According to HSE06@PBE, the (110) face of zinc-blende SiGe (F-43m) (5.9 Å film, hydrogen-capped) has a calculated band-gap energy of 2.17 eV. In experiments on Si0.5Ge0.5 (alloy, amorphous), the optical gap is 1.45 eV (film, hydrogenated a-Si,Ge:H, about 50 at.% Ge, glow discharge, Tauc plot).
According to optB86b-vdW, Sn2PtS3Se3 (Cm) has a calculated band-gap energy of 0.89 eV.
According to DFT (PBE), a (100) film of LaSbTe (about 9 Å thick (on the ordered crystal's own axes)) has a calculated band-gap energy of 0.18 eV.
According to HSE06@PBE, a freestanding sheet of alpha-GeS (1 layer) has a calculated band-gap energy of 2.25 eV. As measured, GeS (Pnma) has a band gap of 1.6 eV (nanostructure, 60 layers, absorption edge).